Simulation summary

We ran r2SCAN meta-GGA on intermetallic Ag<sub>2</sub>Cu<sub>3</sub>InSn<sub>2</sub> in Pm (strained +3% in shear between [001] and [010]) and found that its calculated band gap is 0.00 eV.
We ran HSE06@PBE on Na6AsPO8 in P23 (at 2.5 GPa) and found that its calculated band gap is 5.46 eV.
In the lab, ThO2 (Fm-3m) shows a band gap of 5.75 eV. When the thorium oxide ThO<sub>2</sub> in I4<sub>1</sub>/amd is calculated with DFT-LDA, the calculated band gap is 2.85 eV.
We ran GLLB-SC on AlAs<sub>2</sub>In<sub>2</sub>P in Cm (under 4.5 GPa) and found that its calculated band gap is 2.11 eV.
Experiment gives Si0.5Ge0.5 (alloy, amorphous) an optical gap of 1.45 eV (film, hydrogenated a-Si,Ge:H, about 50 at.% Ge, glow discharge, Tauc plot). We ran r2SCAN meta-GGA on SiGe in Cm and found that its calculated band gap is 0.70 eV.
We ran DFT (PBEsol) on intermetallic TiTa<sub>2</sub>NbCo<sub>8</sub> in R3m (uniaxial strain ∥ [0001]: +0.8%) and found that its calculated band gap is 0.00 eV.
We ran WC on the titanium platinum silicide TiPtSi<sub>2</sub> in P2<sub>1</sub>/m (+2.25% isotropic strain within the (001) plane) and found that its calculated band gap is 0.00 eV.
We ran DFT (PBEsol) on a nanosheet of SSeW (-2% in-plane biaxial strain) and found that its calculated band gap is 1.69 eV.
We ran HSE06@PBE on a nanosheet of ordered TlCl<sub>0.5</sub>I<sub>0.5</sub> (+3% in-plane biaxial strain) and found that its calculated band gap is 3.09 eV.
In experiments on SrTiO3 (perovskite), the band gap is 3.2 eV (approximate value). We ran GW (G0W0@PBE) on the strontium titanium oxide SrTiO<sub>3</sub> in P4mm and found that its calculated band gap is 3.37 eV.
In the lab, unstrained O2Si (amorphous) shows a band gap of 8.9 eV (approximate). We ran HSE06+D3(BJ) on β-quartz O<sub>2</sub>Si (-1.6% isotropic strain within the (0001) plane) and found that its calculated band gap is 7.50 eV.
When the hafnium platinum selenide HfPtSe<sub>4</sub> in P2/m (-3% isotropic strain within the (100) plane) is calculated with PBE+D3(BJ), the calculated band gap is 0.00 eV.
Measurements on BN (P63/mmc) find a band gap of 6.4 eV (hexagonal, approximate). We ran LDA (VWN) on h-BN and found that its calculated band gap is 3.36 eV.
When S<sub>2</sub>Se in C2 (ordering with P1 symmetry, 33% of pairs unlike) is calculated with GW (G0W0@PBE), the calculated band gap is 2.20 eV.
In experiments on Mg0.5Zn0.5O (alloy), the band gap is 4.5 eV (film). We ran HSE06+D3(BJ)-ATM on ordered Mg<sub>0.5</sub>Zn<sub>0.5</sub>O in P3m1 (under 15 GPa) and found that its calculated band gap is 3.76 eV.
When the indium aluminum arsenide InAl<sub>2</sub>As<sub>3</sub> in P3m1 is calculated with HSE06 hybrid DFT, the calculated band gap is 1.34 eV.
Experimentally, IRb (NaCl structure, Fm-3m) at ambient pressure has a band gap of 6.3 eV. When rock-salt IRb in Fm-3m (under 1 GPa) is calculated with GW (G0W0@LDA), the calculated band gap is 5.99 eV.
We ran HSE06 hybrid DFT on a nanosheet of PbSb<sub>2</sub>Te<sub>4</sub> and found that its calculated band gap is 1.15 eV.
When the magnesium indium oxide Mg<sub>2</sub>In<sub>2</sub>O<sub>5</sub> in P6<sub>3</sub>/mmc (-1% isotropic strain within the (11-20) plane) is calculated with DFT (PBE), the calculated band gap is 1.40 eV.
When a nanosheet of Bi<sub>2</sub>InSbTe<sub>6</sub> is calculated with DFT (PBEsol), the calculated band gap is 0.57 eV.
In the lab, Se2Sn (P-3m1) shows a band gap of 1.05 eV (approximate value). We ran GW (G0W0@LDA) on 1T-Se<sub>2</sub>Sn in P-3m1 and found that its calculated band gap is 0.69 eV.
We ran HSE06@PBE on the magnesium zinc oxide Mg<sub>2</sub>ZnO<sub>3</sub> in P-3m1 (-1% isotropic strain within the (0001) plane) and found that its calculated band gap is 5.36 eV.
We ran HSE06 hybrid DFT on the cesium zinc bromide Cs<sub>3</sub>ZnBr<sub>5</sub> in I4/mcm and found that its calculated band gap is 4.98 eV.
When Sr2CaMoO6 (P21/c) at ambient pressure is measured, the band gap is 2.7 eV (powder, diffuse reflectance). When Sr2CaMoO6 in Fm-3m (at 2 GPa) is calculated with optB88-vdW, the calculated band gap is 2.15 eV.
We ran WC on intermetallic SrIn<sub>2</sub>Ag in P4/mmm and found that its calculated band gap is 0.00 eV.
We ran DFT (PBEsol) on MnPtNi2 in Pmm2 (+2% biaxial strain in the (001) plane) and found that its calculated band gap is 0.00 eV.
When W3MoSe4Te4 in Cm (+0.8% biaxial strain in the (100) plane) is calculated with HSE06@PBE, the calculated band gap is 1.00 eV.
When BrCs (Pm-3m) is measured, the band gap is 7.3 eV. We ran SCAN on CsCl-type BrCs and found that its calculated band gap is 5.21 eV.
We ran DFT (PBE) on the hafnium tungsten oxide HfWO<sub>5</sub> in Pm (-0.75% isotropic strain within the (100) plane) and found that its calculated band gap is 0.69 eV.
When ordered Ge<sub>0.375</sub>Si<sub>0.625</sub> in R3m is calculated with HSE06 hybrid DFT, the calculated band gap is 1.04 eV.
We ran r2SCAN+rVV10 on CdPbSSe in R3m (+3% (0001) biaxial strain, out-of-plane dimension fixed) and found that its calculated band gap is 1.11 eV.
We ran PBE+D3(BJ) on ordered Hf<sub>0.5</sub>Ti<sub>0.5</sub>I<sub>4</sub> in P2 (uniaxial strain ∥ [010]: +0.5%) and found that its calculated band gap is 1.00 eV.